At the PBE level, Ge2SiN4 (R3m) shows a ΔEf of -0.19 eV/atom. At the PBEsol+D3 level, Si_As (site 2 of 3) in rhombohedral Ga4As3Sb (R3m, no. 160) (1/12 substitution) shows a calculated occupied-unoccupied gap of 0.000 eV. According to PBEsol, orthorhombic WTa2CN2 (Amm2, no. 38) (remark: without LO-TO splitting) has a highest optical phonon frequency at Γ of 677 cm⁻¹. At the HSE06@PBE level, H_i^0 in wurtzite GeC (supercell of 48 atoms) shows a calculated widest band gap in the vicinity of the Fermi level of 1.730 eV, a calculated occupied-unoccupied gap of 0.766 eV, a total spin moment per cell of 1 Bohr magnetons and a largest local spin magnetic moment μ_spin of 0.162 Bohr magnetons. According to PBEsol, Ba substituting for La in LaYCu2Sb4 (P4mm) (1 in 4) has an a-axis length of 4.312 Å, a c of 10.03 Å, an average bond length at the dopant site (12 nearest neighbors) of 3.370 Å and a relative change in mean atomic volume of 1.500 %. At the SCAN level, Sn substituting for Ge in GeSiO4 (I41md) (1 in 6) (remark: doubtful: it includes the strain energy of another functional's geometry) shows a ΔE_sub of 1.14 eV. According to PBE+D3(BJ), trigonal SnSSe (P3m1, no. 156) ((0001) biaxial strain, ε∥ = -1.2%) has a calculated widest band gap in the vicinity of the Fermi level of 0.749 eV and a calculated occupied-unoccupied gap of 0.749 eV. Experimentally, SnSSe (alloy, P-3m1) has a band gap of 1.59 eV (nanostructure, diffuse reflectance). According to PBE, a sheet of BN (Fmm2) (4 layers) has a CBM depth below vacuum of 1.97 eV. Experimentally, BN (cubic, F-43m) has an electron affinity of -0.3 eV. According to PBEsol, the (001) surface of Cu (Fm-3m) (7.1 Å film) has an E_surf of 1.80 J m⁻². In the lab, Cu (Fm-3m) shows a mean surface energy of 1.67 J/m². According to r2SCAN+rVV10, MoSSe (Cm) has a calculated energy band gap of 0.90 eV. Measurements on MoSSe (P3m1) find a band gap of 1.96 eV (film, 1 layer, 13 K, scanning tunnelling spectroscopy). At the WC level, W_Al^0 (site 4 of 5) in trigonal Al10MoW (P312, no. 149) (supercell of 36 atoms) shows a density of states within about 0.4 eV of the Fermi energy of 0.288 states/eV per atom. According to PBEsol, orthorhombic ZrHf3CN (Amm2, no. 38) has a density of states within about 0.2 eV of the Fermi energy of 0.514 states/eV per atom, a G_Hill of 106.4 GPa, a Young's modulus (Voigt–Reuss–Hill average) of 269.8 GPa, a polycrystalline Poisson's ratio ν (Hill average) of 0.268, a longitudinal sound speed in the polycrystalline material of 5.393 km s⁻¹ and a transverse wave speed cT in a polycrystalline solid of 3.036 km s⁻¹. According to PBE, Mg4SiGe (R-3m) has an a-axis length of 4.517 Å, a c of 22.10 Å, a theoretical density of 2.524 g/cm3, a nearest-neighbor distance averaged over all atoms of 2.759 Å and a minimum interatomic distance of 2.753 Å. According to PBE, orthorhombic AuPdCaSi2 (F222, no. 22) (remark: doubtful: it includes the strain energy of another functional's geometry) has a CaPd2Si2–CaAu2Si2 mixing energy (I4/mmm endmembers as reference) of 3.461 meV per atom. According to LDA, monoclinic VAlSe2S2 (Pm, no. 6) has a magnetic moment per atom of 0.02 Bohr magnetons per atom. According to PBE+D3(BJ), Bi4S3Se3 (C2/m) has a ΔEf of -0.43 eV/atom.